{"formula": "PbZrO3", "sg": "P4mm", "case": "on the lattice of PbTiO3", "xc": "MS2", "directionally averaged hole effective mass (harmonic mean) [m₀]": 0.413}
{"formula": "ε-iron", "case": "uniaxial strain ε = -1.5% along [11-20]", "xc": "AM05", "remark": "doubtful", "near-Fermi-level density of states (DOS, window half-width ≈ 0.2 eV) [states/eV per atom]": 1.241, "mean carrier speed at the Fermi energy [10⁵ m/s]": 3.657}
{"formula": "Mo2Ru3", "sg": "R-3m", "case": "ε_biax = -2% in the (10-10) plane", "xc": "PBE", "atomic volume [Å³ per atom]": 14}
{"formula": "SnCSi", "sg": "Cm", "xc": "PBEsol", "remark": "doubtful: it includes the strain energy of another functional's geometry", "formation enthalpy [eV/atom]": 0.4}
{"formula": "Al4SbAs3", "sg": "P-43m", "case": "uniaxial strain ε = +3% along [001]", "xc": "CHGNet 0.3.0+D3(BJ) (machine-learned potential)", "total energy per atom referenced to zero strain [meV per atom]": 0.401, "uniaxial tensile stress (negative in compression) [GPa]": 0.233}
{"formula": "zinc silicon nitride", "sg": "R3m", "xc": "PET-OMAD-S (machine-learned potential)", "softest optical mode frequency at q = 0 (negative if unstable) [cm-1]": 173.4}
{"formula": "Be3CaO4", "sg": "I-42m", "xc": "r²SCAN+rVV10", "elastic stiffness constant C33 [GPa]": 143.5, "elastic stiffness constant C44 [GPa]": 93.33, "Poisson's ratio νH in the Hill approximation": 0.322, "polycrystalline longitudinal sound velocity [km/s]": 8.827, "polycrystalline transverse sound velocity [km/s]": 4.520, "Debye temperature from elastic constants [K]": 735.6}
{"formula": "Na3LiI4", "sg": "P-43m", "xc": "MACE-MPA-0 (machine-learned potential)", "polycrystalline longitudinal sound velocity [km/s]": 2.404, "polycrystalline transverse sound velocity [km/s]": 0.951, "Debye temperature from elastic constants [K]": 91.77}
{"formula": "Sn2SSe3", "case": "two-dimensional (2D) nanosheet", "xc": "LDA", "remark": "doubtful", "E_vac − E_VBM [eV]": 6.3}
{"formula": "Ga3As3N8", "sg": "Pm", "xc": "PBE", "theoretical energy gap [eV]": 0.0}
{"formula": "W4S7Se", "sg": "P3m1", "case": "uniaxial strain ε = -1% along [11-20]", "xc": "rev-vdW-DF2", "remark": "doubtful", "effective mass of electrons [m₀]": 0.57}
{"formula": "Pb2SnTiO6", "sg": "Pmm2", "case": "+2.25% [100]/[010] shear strain", "xc": "r²SCAN", "theoretical Eg (direct) [eV]": 2.343}
{"formula": "Tl6Sb5Bi", "sg": "P-4m2", "xc": "r²SCAN", "atomic volume [Å³ per atom]": 38}
{"formula": "Sc2Se2Te", "case": "sheet", "xc": "r²SCAN", "remark": "doubtful", "E_vac − E_VBM [eV]": 5.8}
{"formula": "MgCd2ZnSe4", "sg": "I-4", "case": "ε_biax = +1.2% in the (001) plane", "xc": "PBE", "atomic volume [Å³ per atom]": 28}
{"formula": "diamond cubic silicon", "sg": "Fd-3m", "xc": "GFN1-xTB (tight binding)", "atomic volume [Å³ per atom]": 22, "experimental value": "volume 20.02 Å³/atom (298 K, diffraction)"}